First-principles data

Task: estimate the PBEsol result for a neutral S vacancy defect (Vac<sub>S</sub>) (next to 3 Hf) in a sheet of Hf<sub>2</sub>TiS<sub>4</sub>Se<sub>2</sub> (27-atom cell, from the pure elements) (remark: doubtful).
Answer: formation energy 2.82 eV

Q: What does r2SCAN give for a neutral Ir-on-Co antisite defect (Ir<sub>Co</sub>) (site 2 of 5) in IrCo<sub>14</sub>Ni in No. 123 (32-atom cell, from the pure elements)?
A: The formation energy is 0.18 eV.

Q: What does r2SCAN give for Fr4RbBr5 in Immm?
A: The electron effective mass is 0.35 m_e.

Task: estimate the r2SCAN result for the (11-20) surface of BaCoF6 in R-3m (7.3 Å film).
Answer: ionization potential 8.90 eV

Q: What does r2SCAN+rVV10 give for a neutral Cl vacancy defect (Vac<sub>Cl</sub>) (2-fold site) in GeFCl in No. 1 (36-atom cell)?
A: The net spin moment of the cell is 1 μB and the largest spin moment on one atom is 0.209 μB.

Task: estimate the r2SCAN result for a (010) slab of LaAu<sub>3</sub>As<sub>2</sub> in No. 2 (14.1 Å film) (remark: doubtful).
Answer: work function 4.30 eV

Q: What does r2SCAN give for Hf<sub>4</sub>Ru in No. 2?
A: The density of states within about 0.4 eV of the Fermi level is 0.955 states/eV per atom.

Task: estimate the HSE06 result for Zn<sub>4</sub>C<sub>4</sub>PN<sub>7</sub> in No. 1.
Answer: mean distance from P to its nearest neighbour 1.667 Å

Q: What does LDA+U give for CdI2-type cobalt dibromide?
A: The largest spin moment on one atom is 2.573 μB.
In the lab, it shows an ordered moment of 2.8 μB (for Co, neutron diffraction).

Q: What does PBEsol give for Mn<sub>2</sub>Co<sub>5</sub> in No. 12?
A: The calculated band gap is 0.00 eV.

Task: estimate the PBEsol result for a substitutional Cl impurity at the S site (Cl<sub>S</sub>) (site 1 of 3) in a sheet of TaWS<sub>3</sub>Se (1 in 18) (remark: doubtful).
Answer: work function 5.49 eV

Task: estimate the r2SCAN result for a neutral Sc vacancy (4-fold site) in Ba2Sc2O5 in Ima2 (36-atom cell).
Answer: mean outward shift of the defect site's first shell of neighbours 0.561 Å and largest shift of a host atom 1.617 Å